- amorphous Ta₂O₅ with 4.7 OH/nm², reaction O-H* + Ru(tmm)(CO)3 → O-Ru(CO)3(tmm·H)* (Ru(tmm)(CO)3 = tricarbonyl(trimethylenemethane)ruthenium) at a full inhibitor layer of aniline (bound by aniline + OH* → C6H6N* + H2O; 3.9 per nm²), less one molecule per cell,, supercell area of 1.27 nm²: r²SCAN+rVV10 (remark: not checked against measurements; one patch of a glass that a learned potential made; the slab has a lower form) TS energy relative to separated reactants 0.61 eV, reaction barrier from the adsorbed state 1.24 eV, ΔE_TS = E_TS(with inhibitor) − E_TS(without inhibitor), best site on each surface 0.35 eV, reaction energy to the adsorbed products, relative to the separated reactants -0.61 eV
- gas-phase dissociative electron attachment e⁻ + Sb(OEt) → Sb⁻ + OEt: CCSD(T)//ωB97X-D3(BJ) (remark: not checked against measurements; a structure keeps a stray imaginary mode) thermodynamic threshold energy at 0 K 1.47 eV
- B2 RuAl (Pm-3m): RPA@PBEsol//rev-vdW-DF2 (remark: not checked against measurements) formation energy per atom -0.7 eV per atom; vs expt.: formation enthalpy = -109 kJ/mol (calorimetry)
- transition state in the aqueous oxidation of the Si-H bond of SiH(SiH3)2-H (a cluster model of silicon) by H2SO5, 3 further explicit waters, etchant at 1 mol/L, its parts already together, one-step oxidation; at this point: Si-O forms, H-O forms, Si-H breaks, O-O breaks and H transfer: B3LYP-D4/C-PCM Si–H(leaving group) distance 1.586 angstrom, abs(ν_imag) 774 cm⁻¹, Si-O distance (forming bond) 2.945 angstrom, angle of the bond being formed to the leaving-group bond 6 degrees
- NiSi(010) slab with one F atom substituted at the Si site 3.3 Å below its Ni/Si-terminated surface, lattice constants ordered b < a < c: RPBE on rescaled rev-vdW-DF2 geometries (remark: the same calculation in rev-vdW-DF2 missed its lab check on pure metals; run without spin, though it may be magnetic) F-for-Si substitutional energy with μ(F) = E(HF, gas) − ½E(H₂, gas) and μ(Si) = E(solid Si) per atom 2.94 eV, segregation energy ΔE_seg referenced to a like site 5.0 Å beneath the surface (negative values favour this site) -0.02 eV
- O at an interstitial site in amorphous InGaZnO₄ formed by cooling at 270 K/ps, site where it relaxes to a peroxide ion in the 0 charge state, with one O coordinated to Zn at 1.91 and 1.98 Å and the other to Ga at 1.91 Å and Zn at 2.16 Å: DD-PBE0 (remark: a learned potential made the glass; not checked against measurements, and a related check on crystals missed; one site in one model) E_CBM - E(0/2−) 1.47 eV, E(0/2−) - E_VBM 2.14 eV
- o-Hf₀.₅Zr₀.₅O₂ (Pca2₁, polar), on a (111) polar-phase template at -2% epitaxial strain, in its own energetically favored orientation, one Hf₁₆Zr₁₆O₆₄ quasirandom configuration: r²SCAN (remark: not checked against measurements) shortest pseudocubic lattice parameter 5.025 angstrom, intermediate pseudocubic lattice parameter 5.040 angstrom, longest pseudocubic lattice constant 5.217 angstrom
- amorphous Al₂O₃ with 7.2 OH/nm², W(CO)6 adsorbed on a full inhibitor layer of aniline (bound by aniline + OH* → C6H6N* + H2O; 4.5 per nm²), supercell area of 1.11 nm²: rev-vdW-DF2//r²SCAN+rVV10 (remark: not checked against measurements; one patch of a glass that a learned potential made; the slab has a lower form) adsorption energy of the intact molecule, negative when bound -0.30 eV
- TiCpCl2 adsorbed on N/Ti-terminated TiN(100): RPBE//rev-vdW-DF2 (remark: the same calculation in rev-vdW-DF2 missed its lab check) energy of formation from Ti(s), CH₄(g), HCl(g) and H₂(g) 2.41 eV
- interstitial H in the SiO₂/Si(110) interface region, 7.5 Å into Si, measured from interface 2, 2 Si bonds (q = +1), 1 Si bonds (q = -1): r²SCAN (remark: one site in one model; shallow levels aren't counted) most stable defect charge state with the Fermi energy at the top of the silicon valence band 1 e, stable defect charge at the n-type limit of the Si gap (E_F = E_CBM) -1 e
- (2×1) Si(100) with H on every dimer atom, one each, etch step (*Si)2SiF2 + HF(g) + H2O(g) → (*Si)SiF3 + *SiH + H2O(g) (HF breaking the Si-Si back bond, with H2O as the proton's relay; once the site has reacted with 1 HF), cell area 1.18 nm²: r²SCAN+rVV10 zero-point vibrational energy correction to the barrier from the adsorbed state -0.07 eV, ZPE correction to the transition-state energy (vs. separated reactants) 0.09 eV, ZPVE correction to the pre-reaction co-adsorption energy of both molecules 0.16 eV, reaction ZPE change, ΔZPE_rxn (separated products minus separated reactants) 0.03 eV
- aqueous cleavage of the Si-H bond of Si(OH)-H on an edge of a ten-atom cage cut from silicon and capped with H, as on a (100) face (a cluster model of silicon) by HF2⁻, microsolvated by 3 extra waters, 1 mol/L etchant, associative route: r²SCAN-D4/SMD//B3LYP-D4 (remark: this method missed its lab check) Gibbs energy of activation at 25 °C taken as the largest increase from the reactants or any preceding minimum 59.2 kJ mol⁻¹, decadic logarithm of the Eyring–Polanyi rate per bond in s⁻¹ at 25 °C with etchant at 1 mol dm⁻³ 2.4
- MgO, point defect P_{O}, charge -1, atom: O with 6 Mg at 2.04 to 2.19 Å, 3.1 Å from the defect: HSE06 ΔSCF on r²SCAN geometries (remark: such values missed their lab check) O 1s core-electron binding energy shift (ΔCEBE) relative to the pristine lattice -0.70 eV
- ordered Hf₀.₅Zr₀.₅O₂ (Pc), point defect Si_{Hf}, polar orthorhombic polymorph, (001) planes occupied alternately by hafnium and zirconium, defect with net charge -1, electron spin 1/2 and symmetry close to C1: DD-PBE0 on HSE06 geometries total spin population on the Hf atoms 0.02 electrons, total spin population on the O atoms 0.34 electrons, total spin population on the Si atoms 0.60 electrons, total spin population on the Zr atoms 0.04 electrons
- diamond (C), W diffusing interstitially, path: the lowest for long-range travel, charge 0: HSE (remark: a rival form or path lies close; the same calculation in r2SCAN missed its lab check) lowest eigenvalue of the saddle-point elastic dipole tensor relative to the orientation-averaged ground state (positive for lattice expansion) -30.9 eV, ΔP_2 (ΔP_1 ≤ ΔP_2 ≤ ΔP_3), principal values of the saddle-point elastic dipole minus the orientation-averaged ground-state dipole, positive = expansive 27.7 eV, largest eigenvalue of ΔP_ij = P_ij(saddle) − ⟨P_ij(ground state)⟩ averaged over orientations (positive for lattice expansion) 30.4 eV
- SiOC(CH3)(CHC(CH3)(O)) adsorbed on Ru(0001): RPBE//rev-vdW-DF2 (remark: the same calculation in rev-vdW-DF2 missed its lab check; some starts fell apart, so it may be short-lived) formation energy (gas-phase reference states: CH₄, H₂O, SiH₄, H₂) 5.46 eV